First-principles data

| Crystal | Symmetry | System | expt. | Method | Remark | Result |
|---|---|---|---|---|---|---|
| Na2Bi2S3Te(0 1 0) | #8 | 8.3 Å thick layer | - | PBE0@PBE | - | calculated band gap E_g 2.9 eV |
| B2 NiMn | Pm-3m | - | - | DFT-PBEsol | - | DOS near E_F (about ±0.4 eV) 0.788 states/eV per atom; degree of spin polarisation around E_F -40.09 %; maximum local spin moment 3.427 μ_B; Drude plasma energy ħω_p averaged over directions 5.590 eV; directionally averaged resistivity–mean free path product 7.645 10⁻¹⁶ Ω m² |
| AgAl3(0 1 0) | #166 | 8.7 Å thick layer | - | DFT-PBEsol | - | calculated band gap E_g 0.0 eV |
| C15 YRh2 | - | neutral Y on the Rh site, calculated in a cell of 24 atoms | - | DFT-PBEsol | - | mean outward displacement of first-shell atoms from the defect site 0.032 angstrom; maximum displacement of a host atom from its unrelaxed position 0.127 angstrom |
| NbW3S4Se4 | #156 | neutral Se monovacancy (site 1 of 4), pure-element reservoirs, 36-atom supercell | - | PET-MAD-S 1.6 (machine-learned potential) | doubtful: it includes the strain energy of another functional's geometry | ΔE_f 2.1 eV |
| InSnO3Br | #47 | Sb at the Sn position, 1-in-4 replacement | - | DFT-PBE | - | DOS near E_F (about ±0.4 eV) 0.076 states/eV per atom |
| Heusler NbRu2Al | - | Pb at the Al position, 1-in-8 replacement | - | SevenNet-l3i5 (machine-learned potential) | - | ΔE_sub 3.4 eV |
| Al2PAs | #160 | Ge at the Al position (next to 1 As and 3 P), biaxial ε_∥ = +4.5% in (0001) ({111} in cubic indices), 1/14 substitution | - | DFT-PBEsol | - | lattice constant a 4.119 angstrom; unit cell dimension c 18.81 angstrom; average of the 4 shortest interatomic distances from the doping site 2.533 angstrom; volume change per atom -0.377 % |
| ZrTiSi2(1 0 0) | #31 | 7.5 Å thick layer | - | DFT (LDA) | doubtful: it includes the strain energy of another functional's geometry | surface formation energy 2.2 J/m2 |
| CaMg2Bi2 | #164 | - | volume 29.76 Å³/atom (diffraction) | PET-OMAD-S (machine-learned potential) | - | atomic volume 29 Å³/atom |
| Zr2VCoH6 | Amm2 | - | - | MACE-MPA-0 (machine-learned potential) | - | frequency of the lowest Γ-point optical mode (negative values denote imaginary frequencies) -44.43 cm-1 |
| paraelectric antimony sulfoiodide | - | - | band gap 1.88 eV | DFT (LDA) | - | calculated width of the largest electronic gap close to E_F 1.458 eV; calculated energy gap between occupied and unoccupied states 1.458 eV |
| cubic strontium nickel tungstate | #225 | - | - | DFT-r2SCAN | - | formation enthalpy -2.7 eV per atom |
| FeNbS4 | #187 | - | - | vdW-DF-cx | - | DOS near E_F (about ±0.4 eV) 0.637 states/eV per atom; degree of spin polarisation around E_F -13.79 %; maximum local spin moment 1.629 μ_B |
| Li8Ge2SO7 | #6 | - | - | SevenNet-0+D3(BJ) (machine-learned potential) | - | formation enthalpy -1.9 eV per atom |
| orthorhombic tridymite (SiO2) | C2221 | (110) surface, 4.4 Å film | SiO2 (amorphous): mean surface energy 0.259 J/m² (296 K, surface enthalpy, dried precipitated silica gel, heat of solution calorimetry) | DFT-PBEsol | doubtful: it includes the strain energy of another functional's geometry | surface formation energy 0.5 J/m2 |
| hexagonal diamond silicon(10-10) | #194 | 6.7 Å film with H-terminated surfaces | - | PBE0@PBE | doubtful: differences from other cells or methods may come from unequal k-meshes, smearings or other settings | electron affinity (EA) 3.0 eV |
| MoSn2S6 | #148 | 2D sheet, 1 monolayer | - | rev-vdW-DF2 | - | lattice constant a 6.362 angstrom |
| ZnInAlO4 | #74 | Ni at the In position, 1-in-4 replacement | - | DFT-r2SCAN | - | ΔE_sub 1.4 eV |
| Mg2Cd2ZnHgTe6 | C2 | - | - | DFT (LDA) | - | average distance d_avg from Hg to the 4 nearest atoms 2.794 angstrom; average distance d_avg from Zn to the 4 nearest atoms 2.612 angstrom |
| GeC (germanium carbide) | #194 | 2D sheet, thickness of 3 layers | - | DFT (LDA) | - | energy of cleavage 0.2 J/m2 |
| Ti2CN | R-3m | - | - | PET-OMAD-S (machine-learned potential) | - | atomic volume 10 Å³/atom |
| Li3Ag | #225 | neutral Li on the Ag site, calculated in a cell of 32 atoms | - | DFT (LDA) | - | DOS near E_F (about ±0.4 eV) 0.376 states/eV per atom |
| Si6CSnGe4 | #8 | - | - | GFN1-xTB (tight binding) | - | atomic volume 21 Å³/atom |
| Li2SnN2 | #164 | - | - | DFT-PBEsol | doubtful: it includes the strain energy of another functional's geometry | formation enthalpy -0.3 eV per atom |
| Mg2SnSiO6 | #146 | - | - | DFT-PBEsol | - | total (electronic + ionic) dielectric constant 11 |
| monoclinic zirconia | #14 | - | a = 5.148, b = 5.203, c = 5.316 Å (on the paper's own axes) | DFT-PBEsol | - | lattice constant a 5.129 angstrom; lattice parameter b 5.212 angstrom; unit cell dimension c 5.296 angstrom |
| wurtzite aluminum arsenide | - | Se at the As position, 1-in-18 replacement | - | HSEsol | doubtful | cell spin magnetic moment 1 μ_B |
| Sr2ZrTiO6 | #87 | - | - | DFT-HSE06 | - | calculated width of the largest electronic gap close to E_F 4.267 eV; calculated energy gap between occupied and unoccupied states 4.267 eV |
| Zn5Se2Te3 | #160 | - | - | Stillinger-Weber (force field) | - | atomic volume 26 Å³/atom |
| KScO2 | #166 | - | - | SevenNet-l3i5 (machine-learned potential) | - | formation enthalpy -2.8 eV per atom |
| HfZr3O8 | I-42m | neutral Zr interstitial, 24-atom cell, from the pure elements | - | DFT-PBEsol | doubtful: it includes the strain energy of another functional's geometry | ΔE_f 1.9 eV |